- HfVSe4 in C2/m, sheet, 1 layer: rev-vdW-DF2 work function φ 5.57 eV
- hafnium carbide, (001) thin film, approximately 12 Å thick, with Nb on the outermost Hf sites: r2SCAN electronic density of states near the Fermi level (within about 0.2 eV) 0.176 states/eV per atom
- gold(III) oxide in Fdd2, (010) face, film thickness 6.4 Å: PBE (remark: doubtful: the gap is so narrow that the bands may be crossed or inverted) calculated bandgap energy 0.13 eV
- LaFeSi (lanthanum iron silicide) in P4/nmm, neutral C interstitial (Cᵢ), 24 atoms/cell: PBEsol electronic density of states near the Fermi level (within about 0.4 eV) 0.888 states/eV per atom
- BiP in R3m, (11-20) surface, 8.1 Å film: PBE+D3(BJ) calculated bandgap energy 0.00 eV
- GaS in P-6m2: PBE+D3(BJ) calculated direct gap E_g,dir 1.631 eV [experiment: GaS (P63/mmc): smallest direct gap = 3.05 eV]
- ordered W₀.₅Mo₀.₅O₃ in Pmn2₁, two-dimensional structure, 1-layer-thick film: LDA (remark: doubtful: it includes the strain energy of another functional's geometry) cleavage energy E_cl 0.27 J m⁻²
- φ-AgIn2 in I4/mcm, (101) surface, 8.9 Å film: WC (remark: doubtful: it includes the strain energy of another functional's geometry) surface energy σ 0.66 J m⁻²
- Sn2GeSi7 in Imm2, neutral Ge-on-Si antisite (site 4 of 7), 30-atom cell: LDA calculated E_LUMO − E_HOMO 0.000 eV
- PbAlS₂F in P4/mmm, O incorporated on the F sublattice (O_F), doped with 16.7% oxygen: PBEsol cell length a 4.800 Å, unit-cell parameter c 3.745 Å, ⟨d_NN⟩ (dopant site, 2-fold coordination) 1.773 Å, atomic volume change ΔΩ/Ω_0 0.350 %
- HfNbC₂ (hafnium niobium carbide) in R3̄m: PBEsol cell length a 3.195 Å, unit-cell parameter c 15.71 Å, crystal density 10.59 g/cm^3, mean NN distance 2.249 Å, minimum distance between any two atoms 2.236 Å
- SnPS₃ in R3̄, two-dimensional structure, 2L: PBEsol calculated direct gap E_g,dir 1.695 eV
- GaAl₂P₃ (gallium aluminum phosphide) in P3m1, (112̄0) face, film thickness 7.7 Å: MS2 ionization potential (IP) 5.95 eV
- ordered HfTe₀.₅Se₁.₅ in P3̄m1: PBE+D3(BJ) electronic density of states near the Fermi level (within about 0.4 eV) 0.159 states/eV per atom, G_Hill 24.67 GPa, E_VRH 59.12 GPa, C11 101.2 GPa, C12 18.40 GPa, C13 9.38 GPa
- rock-salt titanium nitride: AM05 electronic density of states near the Fermi level (within about 0.2 eV) 0.395 states/eV per atom, average v_F 7.470 10⁵ m/s
- RhCo intermetallic, (100) thin film, approximately 8 Å in thickness, {0001}-oriented in the parent hexagonal frame, aluminum in place of the outermost cobalt: AM05 electronic density of states near the Fermi level (within about 0.2 eV) 1.151 states/eV per atom, spin polarization ratio near the Fermi energy -24.58 %, largest on-site spin moment 1.600 μB
- rutile iridium oxide, (001) face, film thickness 4.7 Å: PBEsol surface energy σ 2.91 J m⁻²
- NiCuAl in P3m1, neutral Al-on-Ni antisite, 27-atom cell: PBE electronic density of states near the Fermi level (within about 0.4 eV) 0.532 states/eV per atom
- GaAlCO in P3m1: PBEsol electronic density of states near the Fermi level (within about 0.4 eV) 0.069 states/eV per atom
- B20 CoSi in P213, neutral Si vacancy, 32-atom cell: PBEsol (remark: doubtful: the moment doesn't fit the electron count, so bands are partly filled on this k-mesh) cell spin magnetic moment 2.668 μB, largest on-site spin moment 0.237 μB
- zinc germanium nitride in R3m, (112̄0) face, film thickness 9.6 Å: PBEsol mean NN distance 1.847 Å, height difference between the highest and lowest nuclei in the film 8.574 Å, minimum distance between any two atoms 1.743 Å
- Sr₂Sc₂CAs₂ in P6̄m2, N incorporated on the C sublattice (N_C), 1/4 substitution: r2SCAN electronic density of states near the Fermi level (within about 0.4 eV) 0.264 states/eV per atom
- GdScO3 in Pnma, (100) surface, 8.7 Å film: PBE magnetization M 1.40 μB per atom
- Cu₂In₂HfSnO₈ in Imm2: MACE-MPA-0 (machine-learned potential) highest Γ-point phonon frequency of the simulation cell 670.6 cm⁻¹